We ran PBE on TaNb₂CO₂ (Cm, monoclinic) and found that its density is 9.982 g/cm³, its mean distance to the nearest neighbour is 2.234 Å, its lattice constant a is 7.862 Å, its lattice constant b is 2.969 Å, its lattice constant c is 5.946 Å and its β of the conventional cell is 100.0 °.

When MgZnO2 (I-42d) is calculated with LDA, the density is 4.216 g/cm³, the mean distance to the nearest neighbour is 1.923 Å, the lattice constant a is 7.722 Å and the lattice constant c is 6.431 Å.

When WMoP₂Br₂ (P6̄m2, hexagonal) is calculated with PBE+D3(BJ), the density is 7.879 g/cm³, the mean distance to the nearest neighbour is 2.541 Å, the lattice constant a is 3.155 Å, the lattice constant c is 12.26 Å and the mean distance from the Br site to its 3 nearest neighbours is 2.646 Å.

We ran PBE on RuCoPtSi₆ (Imm2, orthorhombic) and found that its density is 6.572 g/cm³, its mean distance to the nearest neighbour is 2.360 Å, its lattice constant a is 3.877 Å, its lattice constant b is 5.926 Å, its lattice constant c is 11.52 Å and its mean distance from the Pt site to its 8 nearest neighbours is 2.527 Å.

When ZrGe₂SiO₈ (Cmmm, orthorhombic) is calculated with PBEsol, the density is 5.521 g/cm³, the mean distance to the nearest neighbour is 1.867 Å, the lattice constant a is 6.218 Å, the lattice constant b is 6.422 Å, the lattice constant c is 5.913 Å and the mean distance from the Zr site to its 6 nearest neighbours is 2.056 Å.

We ran PBE on ordered Si₀.₅Ge₂.₅P₄ (Pm, monoclinic) and found that its density is 3.256 g/cm³, its mean distance to the nearest neighbour is 2.329 Å, its lattice constant a is 9.881 Å, its lattice constant b is 3.801 Å, its lattice constant c is 9.948 Å and its β of the conventional cell is 119.3 °.

When Cr₂Ga (I4/mmm, tetragonal) is calculated with r2SCAN, the density is 7.880 g/cm³, the mean distance to the nearest neighbour is 2.441 Å, the lattice constant a is 2.942 Å, the lattice constant c is 8.460 Å and the mean distance from the Ga site to its 14 nearest neighbours is 2.707 Å.

When KFeZr₂O₆ (Amm2, orthorhombic) is calculated with PBEsol (remark: not the ground state), the density is 4.442 g/cm³, the mean distance to the nearest neighbour is 2.066 Å, the lattice constant a is 8.151 Å, the lattice constant b is 5.674 Å, the lattice constant c is 6.035 Å and the mean distance from the Fe site to its first shell of neighbours is 1.834 Å.

When ZnInAl (P4mm, tetragonal) is calculated with PBEsol, the density is 5.780 g/cm³, the mean distance to the nearest neighbour is 2.684 Å, the lattice constant a is 3.111 Å, the lattice constant c is 6.151 Å and the mean distance from the In site to its 9 nearest neighbours is 2.984 Å.

We ran PBEsol on zinc blende mercury selenide and found that its density is 7.998 g/cm³, its mean distance to the nearest neighbour is 2.661 Å, its lattice constant a is 6.146 Å and its mean distance from the Se site to its 4 nearest neighbours is 2.661 Å. Measurements on it find a density of 8.27 g/cm³ (zincblende) and a = 6.07 Å (zinc blende, 300 K).

When ordered Zr₀.₅Ti₀.₅S₂ (P2₁2₁2, orthorhombic) is calculated with PBE, the density is 3.498 g/cm³, the mean distance to the nearest neighbour is 2.391 Å, the lattice constant a is 5.641 Å, the lattice constant b is 6.235 Å, the lattice constant c is 7.216 Å and the shortest distance from Ti to another atom is 2.359 Å.

When Sr₂SnTiO₆ (I4/m, tetragonal) is calculated with PBEsol, the density is 5.805 g/cm³, the mean distance to the nearest neighbour is 2.092 Å, the lattice constant a is 5.585 Å, the lattice constant c is 8.030 Å and the mean distance from the Sn site to its 6 nearest neighbours is 2.054 Å.

We ran PBEsol on CaZn₂P₂ (P3̄m1, trigonal) and found that its density is 4.167 g/cm³, its mean distance to the nearest neighbour is 2.507 Å, its lattice constant a is 3.988 Å, its lattice constant c is 6.735 Å and its mean distance from the P site to its 4 nearest neighbours is 2.433 Å. When CaZn2P2 (P-3m1) is measured, a = 4.038, c = 6.836 Å (trigonal P-3m1 Zintl phase, powder X-ray diffraction refinement).

We ran PBEsol on Ca2ZrRuO6 (Fm-3m) and found that its density is 4.902 g/cm³, its mean distance to the nearest neighbour is 2.119 Å, its lattice constant a is 7.933 Å and its mean distance from the Ca site to its 12 nearest neighbours is 2.805 Å.

When Ba₂LaNbO₆ (Fm3̄m, cubic) is calculated with PBEsol, the density is 6.211 g/cm³, the mean distance to the nearest neighbour is 2.235 Å, the lattice constant a is 8.637 Å and the mean distance from the La site to its 6 nearest neighbours is 2.333 Å. In the lab, it shows a = 8.592 Å (cubic).

When KZnLaH₆ (P3m1, trigonal) is calculated with PBEsol, the density is 4.263 g/cm³, the mean distance to the nearest neighbour is 1.963 Å, the lattice constant a is 5.175 Å and the mean distance from the La site to its 3 nearest neighbours is 2.422 Å.

We ran PBEsol on InGa₂P₂Sb (I4̄m2, tetragonal) and found that its density is 4.942 g/cm³, its mean distance to the nearest neighbour is 2.466 Å, its lattice constant a is 4.105 Å, its lattice constant c is 17.47 Å and its mean distance from the P site to its 4 nearest neighbours is 2.479 Å.

When ReMo₃S₈ (P6̄m2, hexagonal) is calculated with PBE+D3(BJ), the density is 5.899 g/cm³, the mean distance to the nearest neighbour is 2.399 Å, the lattice constant a is 3.146 Å, the lattice constant c is 23.99 Å and the mean distance from the Re site to its 6 nearest neighbours is 2.395 Å.

We ran LDA on Ga3AlN3Sb (Pmm2) and found that its density is 5.481 g/cm³, its mean distance to the nearest neighbour is 2.008 Å, its lattice constant a is 3.092 Å, its lattice constant b is 3.142 Å, its lattice constant c is 12.47 Å and its mean distance from the N site to its 4 nearest neighbours is 1.926 Å.

We ran PBEsol on alpha-cesium chloride (Pm3̄m, cubic) (ε_biax = +0.75% in the (001) plane) and found that its density is 4.096 g/cm³, its mean distance to the nearest neighbour is 3.539 Å, its shortest distance from Cl to its first shell of neighbours is 3.539 Å, its longest distance from Cl to its first shell of neighbours is 3.539 Å and its strain normal to the (001) plane is -0.351 %. In the lab, unstrained CsCl (CsCl structure, Pm-3m) shows a density of 3.99 g/cm³ (295 K).

When HfSi₅N₈ (Pm, monoclinic) is calculated with PBEsol, the density is 4.475 g/cm³, the mean distance to the nearest neighbour is 1.752 Å, the lattice constant a is 7.772 Å, the lattice constant b is 2.986 Å, the lattice constant c is 7.806 Å and the β of the conventional cell is 118.0 °.

We ran PBE on Sr2PbO4-type cadmium stannate and found that its density is 7.357 g/cm³, its mean distance to the nearest neighbour is 2.152 Å, its lattice constant a is 5.632 Å, its lattice constant b is 10.10 Å, its lattice constant c is 3.233 Å and its shortest distance from Sn to another atom is 2.078 Å. In experiments on it, a = 5.546, b = 9.888, c = 3.193 Å (diffraction, on the paper's own axes).

When M'-yttrium tantalate (P2/c, monoclinic) is calculated with PBEsol, the density is 7.645 g/cm³, the mean distance to the nearest neighbour is 1.974 Å, the lattice constant a is 5.100 Å, the lattice constant b is 5.419 Å, the lattice constant c is 5.284 Å and the β of the conventional cell is 96.69 °. As measured, it has a = 5.11, c = 5.292 Å (XRD, on the paper's own axes). As measured, YTaO4 (M' monoclinic, P2/c) has a density of 7.55 g/cm³ (lightly doped phosphor).

When lithium tetraiodoindate (LiInI₄) (P3̄m1, trigonal) is calculated with PBE+D3(BJ), the density is 5.422 g/cm³, the mean distance to the nearest neighbour is 2.978 Å, the lattice constant a is 4.239 Å, the lattice constant c is 24.78 Å and the mean distance from the Li site to its 6 nearest neighbours is 2.903 Å.

We ran PBEsol on CoPdGe₂ (P2₁, monoclinic) and found that its density is 9.348 g/cm³, its mean distance to the nearest neighbour is 2.391 Å, its lattice constant a is 4.763 Å, its lattice constant b is 4.735 Å, its lattice constant c is 4.893 Å and its β of the conventional cell is 90.17 °.

We ran PBEsol on CdCoO₂ (Pmc2₁, orthorhombic) and found that its density is 6.227 g/cm³, its mean distance to the nearest neighbour is 1.996 Å, its lattice constant a is 3.362 Å, its lattice constant b is 5.820 Å, its lattice constant c is 5.542 Å and its mean distance from the Co site to its 4 nearest neighbours is 1.932 Å.

We ran PBEsol on MgCrSi (C2) and found that its density is 3.738 g/cm³, its mean distance to the nearest neighbour is 2.495 Å, its lattice constant a is 4.716 Å, its lattice constant b is 9.513 Å, its lattice constant c is 6.322 Å and its β of the conventional cell is 101.1 °.

We ran PBE+D3(BJ) on W2Re2S7Se (P3m1) and found that its density is 8.309 g/cm³, its mean distance to the nearest neighbour is 2.409 Å, its lattice constant a is 3.150 Å, its lattice constant c is 24.26 Å and its mean distance from the W site to its 6 nearest neighbours is 2.408 Å.

When NbMoS₄ (P6̄m2, hexagonal) is calculated with PBE+D3(BJ), the density is 4.896 g/cm³, the mean distance to the nearest neighbour is 2.432 Å, the lattice constant a is 3.224 Å, the lattice constant c is 11.95 Å and the mean distance from the Nb site to its 6 nearest neighbours is 2.449 Å.

When mercury telluride (HgTe) (Pm3̄m, cubic) is calculated with PBE, the density is 9.874 g/cm³, the mean distance to the nearest neighbour is 3.297 Å, the lattice constant a is 3.807 Å and the mean distance from the Hg site to its 8 nearest neighbours is 3.297 Å. Experimentally, HgTe (zincblende, F-43m) has a density of 8.12 g/cm³ (300 K).

When HfZrGe₂O₈ (Cmm2, orthorhombic) is calculated with PBE, the density is 6.628 g/cm³, the mean distance to the nearest neighbour is 1.956 Å, the lattice constant a is 6.614 Å, the lattice constant b is 6.623 Å, the lattice constant c is 6.211 Å and the mean distance from the Ge site to its 6 nearest neighbours is 1.947 Å.

When CdSnSSe (P4/mmm, tetragonal) is calculated with PBE, the density is 5.857 g/cm³, the mean distance to the nearest neighbour is 2.878 Å, the lattice constant a is 4.070 Å, the lattice constant c is 5.856 Å and the mean distance from the Cd site to its 6 nearest neighbours is 2.895 Å.